First-principles data

crystal & symmetry & system & method & remark & computed electronic band gap [eV] & experiment \\
\hline
H2InBr5 & P1 & - & HSE06+D3(BJ) & - & 4.02 & - \\
Si$_3$N$_2$O$_3$ & Cmcm, No. 63 & - & HSE06 hybrid DFT & doubtful: it relaxed to a cell whose proportions differ from the given one's by over 8% & 4.84 & - \\
Pd$_2$CaGeSi & I4mm, No. 107 & - & r²SCAN+D3(BJ)-ATM & - & 0.00 & - \\
PbSn4Te5 & R-3m & - & HISS & - & 0.46 & - \\
Zn$_4$HgSe$_2$Te$_3$ & R3m, No. 160 & +2.4% [11$\bar{2}$0] uniaxial strain, lateral dimensions fixed & DFT (PBEsol) & - & 0.00 & - \\
triclinic WCuO$_4$ & P$\bar{1}$, No. 2 & - & HISS & not the ground state & 3.88 & band gap 2.3 eV \\
Ni2Ag3 & R-3m & - & DFT-LDA & - & 0.00 & - \\
ZnCdMgTe$_3$ & P6$_3$mc, No. 186 & - & r2SCAN meta-GGA & - & 1.50 & - \\
In$_2$LaNaBr$_6$ & R3, No. 146 & - & GW (G0W0 from r²SCAN) & - & 5.60 & - \\
BiRbSeTe & R3m, No. 160 & constrained to the RbBiSTe lattice & HSE06 hybrid DFT & - & 1.81 & - \\
ferroelectric TaLiO$_3$ & - & under biaxial strain of +0.8% in the (10$\bar{1}$0) plane & SCAN0 & - & 6.35 & unstrained TaLiO3 (R3c): band gap 4.8 eV \\
InGaPoSe2 & Cc & - & mTASK & - & 2.33 & - \\
Sr$_2$Sb$_2$O$_2$S$_3$ & C2/m, No. 12 & under biaxial strain of +2.4% in the (001) plane & HSE06 hybrid DFT & - & 1.58 & unstrained Sr2Sb2O2S3 (P21/c): band gap 2.44 eV (powder, diffuse reflectance) \\
In$_3$AuBa & I4mm, No. 107 & under biaxial strain of +2% in the (110) plane & PBEsol+D3(BJ) & - & 0.00 & - \\
CrAsS$_4$ & C2/m, No. 12 & - & HSE06 hybrid DFT & - & 0.00 & - \\
B$_3$PAsSb & P3m1, No. 156 & pressurized to 8 GPa & evGW@r²SCAN & - & 1.06 & - \\
CaAl2C2 & P-3m1 & -1.2% biaxial strain in the (0001) plane & HSE06 hybrid DFT & - & 1.60 & - \\
AlV$_3$Nb$_2$ & R$\bar{3}$m, No. 166 & +2.4% equibiaxial strain in (11$\bar{2}$0), other strain components zero & HSE06 hybrid DFT & - & 0.00 & - \\
Sc2IrCu & Fm-3m & +2.4% biaxial strain in the (110) plane & DFT-LDA & - & 0.00 & - \\
CoW$_2$B$_2$ & Immm, No. 71 & - & r²SCAN+rVV10 & - & 0.00 & - \\
Ga5Al3N8 & P3m1 & - & HSE06 hybrid DFT & - & 3.81 & - \\
Zr$_3$N$_2$ & R$\bar{3}$m, No. 166 & constrained to the Ti$_3$N$_2$ lattice & r2SCAN meta-GGA & - & 0.00 & - \\
GaBP$_2$ & R3m, No. 160 & -1.5% uniaxial strain parallel to [1$\bar{1}$00] & HSE03 & - & 0.69 & - \\
LuSi & Cmcm, No. 63 & - & HISS & - & 0.00 & band gap 0 eV (metallic, no gap) \\